Computed values

According to PET-OMat-S (machine-learned potential), TiPtGe (titanium platinum germanide) in No. 215 has a mean atomic volume of 19 A^3/atom.
At the PET-MAD-S 1.6 (machine-learned potential) level, the La-Zn compound LaZn2 in No. 74 (+0.75% biaxial strain parallel to (010)) shows a mean atomic volume of 22 A^3/atom. In experiments on unstrained LaZn2 (Imma), the volume is 23.00 Å³/atom (diffraction).
According to PET-OMAD-S+D3(BJ) (machine-learned potential), C16H10ZnN4O2 in P-1 (at 3 GPa) has a mean atomic volume of 8 A^3/atom.
According to r²SCAN, double perovskite Ba2MgMoO6 has a mean atomic volume of 13 A^3/atom.
At the LDA level, the Ru-Rh-Pt compound Ru3RhPt2 in No. 156 shows a mean atomic volume of 14 A^3/atom.
At the rev-vdW-DF2 level, WV2S4Se2 in No. 187 shows a mean atomic volume of 19 A^3/atom.
At the OFR2 level, Al3PAs2 in No. 164 shows a mean atomic volume of 17 A^3/atom.
At the PET-MAD-S 1.6+D3(BJ) (machine-learned potential) level, HgB2C8N8 in P-3m1 shows a mean atomic volume of 17 A^3/atom.